r2SCAN meta-GGA gives SrLaMgRuO₆ (Pc, #7) a volume of 12.2 Å³/atom.
HSE06 hybrid DFT gives NaBaSbSe3 (P21/c) a volume of 30.9 Å³/atom. Experiment gives it a volume of 30.18 Å³/atom (296 K, diffraction).